First-principles data

When CrZn3As2Cl2 in Cmm2 is calculated with r²SCAN+rVV10 (remark: doubtful: it includes the strain energy of another functional's geometry), the enthalpy of formation is -0.51 eV atom⁻¹. We ran r2SCAN on YNbCoAu in Amm2, No. 38 (+1.5% uniaxial strain along [001], other dimensions held) and found that its mean NN distance is 2.666 Å, its min. Y–1NN distance is 2.647 Å and its longest Y–neighbour distance in the first coordination sphere is 2.852 Å. When CsCl-type InTe is calculated with PBEsol, the ρ is 7.422 g/cm^3, the mean NN distance is 3.278 Å, the lattice parameter a is 3.785 Å and the minimum distance from In to any other atom is 3.278 Å. As measured, InTe (I4/mcm) has a density of 6.29 g/cm³ (298 K). When ZnWO4 in P2/c is calculated with PBE, the mean atomic volume is 11.4 A^3/atom. Measurements on it find a volume of 11.03 Å³/atom (diffraction). We ran PBEsol on Ga3BAs4 in R3m (on the lattice of In3BAs4) (remark: doubtful) and found that its density of electronic states g(E) within roughly 0.2 eV on either side of the Fermi level is 0.026 states/eV per atom. We ran GLLB-SC on an ultrathin sheet of GaSe (on the lattice of GaTe) and found that its calculated bandgap is 1.86 eV. When cubic ZrO2 in Fm-3m is calculated with r2SCAN, the calculated bandgap is 3.89 eV. When it is measured, the band gap is 5.8 eV (cubic fluorite, indirect). When CsNiCl3 in P63/mmc, No. 194 (-1.2% uniaxial strain along [0001]) is calculated with r2SCAN, the lattice parameter a is 7.230 Å, the lattice parameter c is 5.857 Å, the ρ is 3.732 g/cm^3, the mean NN distance is 2.647 Å, the min. Cl–1NN distance is 2.404 Å and the longest Cl–neighbour distance in the first coordination sphere is 2.404 Å. Measurements on unstrained CsNiCl3 (P63/mmc) find a = 7.176, c = 5.917 Å (295 K, powder X-ray diffraction).